When Ni$_7$Al (I4/mmm) (-0.75% biaxial strain in the (100) plane) is calculated with PBEsol (remark: without LO-TO splitting), the highest optical phonon frequency at Γ is 349 1/cm. We ran PBEsol on GaAl2Sb3 (P3m1) (at 8 GPa) (remark: without LO-TO splitting) and found that its highest optical phonon frequency at Γ is 368 1/cm. When BiP$_3$ (R3) is calculated with PBEsol (remark: without LO-TO splitting), the highest optical phonon frequency at Γ is 394 1/cm. We ran r2SCAN on YFe$_2$Si$_2$ (I4/mmm) (remark: without LO-TO splitting) and found that its highest optical phonon frequency at Γ is 439 1/cm. When TiSiO$_4$ (I$\bar{4}$) is calculated with rigid-ion Morse (force field) (remark: without LO-TO splitting), the highest optical phonon frequency at Γ is 1057 1/cm. We ran PBEsol on BaRhSnGe$_2$ (I4mm) (remark: without LO-TO splitting) and found that its highest optical phonon frequency at Γ is 220 1/cm. When Pb$_3$CdS$_2$Se$_2$ (R$\bar{3}$m) is calculated with r2SCAN (remark: without LO-TO splitting), the highest optical phonon frequency at Γ is 238 1/cm. When ScAg$_3$As$_2$O$_8$ (C2/m) (at 8 GPa) is calculated with SevenNet-0 (machine-learned potential) (remark: without LO-TO splitting), the highest optical phonon frequency at Γ is 841 1/cm. When Gd2S3-type Y$_2$O$_3$ (Pnma) is calculated with r2SCAN (remark: without LO-TO splitting), the highest optical phonon frequency at Γ is 598 1/cm. Experimentally, Y2O3 (Ia-3) has a highest zone-centre phonon of 592 cm⁻¹ (powder, Raman). When ScTl2InCl6 (R3) (+3% uniaxial strain along [1-100]) is calculated with PBEsol (remark: without LO-TO splitting), the highest optical phonon frequency at Γ is 269 1/cm. We ran r2SCAN on ordered AgCl$_{0.75}$Br$_{0.25}$ (I$\bar{4}$2m) (+1.5% uniaxial strain along [001], other dimensions held) (remark: without LO-TO splitting) and found that its highest optical phonon frequency at Γ is 191 1/cm. When ZrNb$_5$ (C2/m) is calculated with r2SCAN (remark: without LO-TO splitting), the highest optical phonon frequency at Γ is 202 1/cm. When Fe2Pt3Ni (C2/m) is calculated with r2SCAN (remark: without LO-TO splitting), the highest optical phonon frequency at Γ is 232 1/cm. We ran PET-MAD-S 1.6 (machine-learned potential) on Cu$_2$GeSTeSe (P2$_1$) (remark: without LO-TO splitting) and found that its highest optical phonon frequency at Γ is 301 1/cm. When ordered In$_{0.4}$Al$_{0.6}$P$_{0.8}$As$_{0.2}$ (R3m) (on the lattice of In2Ga3P4As) is calculated with PBEsol (remark: without LO-TO splitting), the highest optical phonon frequency at Γ is 437 1/cm. When ordered Cs$_{0.5}$RbNa$_{1.5}$Bi (R$\bar{3}$m) is calculated with HSE06 (remark: without LO-TO splitting), the highest optical phonon frequency at Γ is 234 1/cm.